Simulation summary

[r²SCAN+U] orthorhombic YTiO₃ (space group Pnma): largest atomic moment = 0.63 μB, magnetisation = 0.00 T, lead of parallel spins over the best other order = -9 meV per magnetic atom [expt.: YTiO3 (orthorhombic GdFeO3-type perovskite, Pnma): saturation moment per atom 0.16 μB (single crystal, magnetometry)]
[DFT (r2SCAN)] Mg2IrTcO6 (space group R3) (remark: the magnetic order is undecided): largest atomic moment = 1.29 μB, magnetisation = 0.22 T, size of the spin polarisation at Fermi level = 100 %, lead of parallel spins over the best other order = 3 meV per magnetic atom
[r²SCAN+U] triclinic ZnNi₉O₁₀ (space group P1̄): largest atomic moment = 1.67 μB, magnetisation = 0.13 T, lead of parallel spins over the best other order = -96 meV per magnetic atom
[r²SCAN+U] KLiV2Si4O12 (space group C2/m): largest atomic moment = 1.46 μB, magnetisation = 0.00 T, lead of parallel spins over the best other order = -25 meV per magnetic atom
[r²SCAN+U] orthorhombic copper(II) metasilicate (space group Pmma): largest atomic moment = 0.74 μB, magnetisation = 0.00 T, lead of parallel spins over the best other order = -2 meV per magnetic atom
[DFT (r2SCAN)] tetragonal FeCo₂Be (space group P4/mmm): largest atomic moment = 2.95 μB, magnetisation = 0.00 T, size of the spin polarisation at Fermi level = 0.00 %, lead of parallel spins over the best other order = -7 meV per magnetic atom
[DFT (r2SCAN)] cubic Ta₃V₂CrC (space group Fd3̄m) (remark: the magnetic order is undecided): largest atomic moment = 0.26 μB, magnetisation = 0.08 T, size of the spin polarisation at Fermi level = 10 %, lead of parallel spins over the best other order = 2 meV per magnetic atom
[DFT (r2SCAN)] monoclinic Fe₂AlSi₃ (space group P2₁/c): largest atomic moment = 1.44 μB, magnetisation = 0.00 T, lead of parallel spins over the best other order = -33 meV per magnetic atom
[DFT (r2SCAN)] tetragonal Mg₂CoH₆ (space group P4₂/mnm): largest atomic moment = 0.77 μB, magnetisation = 0.15 T, size of the spin polarisation at Fermi level = 100 %, lead of parallel spins over the best other order = 20 meV per magnetic atom
[r²SCAN+U] Ni5O8 (space group C2/m): largest atomic moment = 1.62 μB, magnetisation = 0.00 T, lead of parallel spins over the best other order = -14 meV per magnetic atom
[r²SCAN+U] monoclinic Cs₅NiO₄ (space group P2₁/c) (remark: the magnetic order is undecided): largest atomic moment = 1.82 μB, magnetisation = 0.12 T, lead of parallel spins over the best other order = 0.0 meV per magnetic atom
[r²SCAN+U] trigonal FeCrF₆ (space group P312): largest atomic moment = 4.10 μB, magnetisation = 0.26 T, lead of parallel spins over the best other order = -33.3 meV per magnetic atom
[DFT (r2SCAN)] CoMn5S4 (space group Pm): largest atomic moment = 4.18 μB, magnetisation = 0.00 T, lead of parallel spins over the best other order = -71 meV per magnetic atom
[DFT (r2SCAN)] orthorhombic Co₇ZnB₄ (space group Cmmm): largest atomic moment = 1.50 μB, magnetisation = 0.00 T, size of the spin polarisation at Fermi level = 0.00 %, lead of parallel spins over the best other order = -10 meV per magnetic atom
[DFT (r2SCAN)] CaIrO3 (space group Pnma): largest atomic moment = 0.46 μB, magnetisation = 0.20 T, size of the spin polarisation at Fermi level = 82 % [expt.: CaIrO3 (Cmcm): saturation moment per atom 0.008 μB (polycrystal, 5 K, SQUID magnetometry)]
[DFT (r2SCAN)] NaRuO2 (space group C2/m) (remark: the magnetic order is undecided): largest atomic moment = 0.65 μB, magnetisation = 0.27 T, size of the spin polarisation at Fermi level = 100 %